[r2SCAN meta-GGA] L10 PtMn: largest on-site spin moment = 4.109 μB; vs experiment: ordered moment = 4.3 μB (for Mn, at room temperature)
[vdW-DF-cx] zirconium molybdate (C2/m): electron band mass = 0.96 mₑ
[DFT (PBEsol)] X2-scandium oxyorthosilicate, +1.5% (001) biaxial strain: energy difference ΔE with respect to the unstrained lattice = 3.795 meV/atom, half-trace of the in-plane stress tensor (compression negative) = 3.394 GPa
[HSE06 hybrid DFT] PbGeSeO6 (P312), [0001] axis strained uniaxially by -0.75%: volume = 12.7 Å3/atom
[WC] Mg5Zr4 (I4/mmm), -1% (110) biaxial strain: N(E) within ~0.2 eV of EF = 0.729 states/eV per atom
[r2SCAN meta-GGA] Ti6CrSb2 (Amm2), at 9 GPa (remark: doubtful: the average over energy may be far from the value at the Fermi level itself, and can even change the other way): N(E) within ~0.2 eV of EF = 0.980 states/eV per atom
[TPSS] MgCd3O4 (Pmmm), -1.5% (001) biaxial strain: N(E) within ~0.2 eV of EF = 0.067 states/eV per atom
[DFT (PBEsol)] TaRu8 (I4/mmm), uniaxially strained by +1% along [001], zero transverse strain: N(E) within ~0.2 eV of EF = 1.127 states/eV per atom, energy difference ΔE with respect to the unstrained lattice = 1.916 meV/atom, uniaxial stress (tension positive) = 4.636 GPa
[rigid-ion Morse (force field)] BaAl2ZrO6 (P21/c): compression modulus = 145 GPa
[DFT (PBEsol)] Co4PdRu3 (P-6m2) (remark: not the ground state): E_f = 0.18 eV per atom
[HSE06+D3] C6H18N8O6S2 (P-1), -1.2% (001) biaxial strain: first-shell N bond distance (max.) = 1.024 Å, out-of-plane strain ε⊥ for the (001) orientation = 0.751 %
[DFT (PBEsol)] Y5SiSe4 (I4/m): E_f = -1.72 eV per atom
[HSE06 hybrid DFT] BaSr2Ti3O9 (P-3m1), +2.4% biaxial strain in the (0001) plane: theoretical energy gap = 3.01 eV
[r2SCAN+D3(BJ)] KNaTlPO4 (I-4) (remark: doubtful: it includes the strain energy of another functional's geometry): E_f = -2.08 eV per atom
[r2SCAN meta-GGA] IGZO (R3m), strained +4.5% in shear between [11-20] and [1-100] (remark: doubtful): hole conductivity effective mass (directional harmonic mean) = 1.234 mₑ
[DFT-LDA] CrAu2 (Pnma) (remark: not the ground state; doubtful: it includes the strain energy of another functional's geometry): E_f = 0.33 eV per atom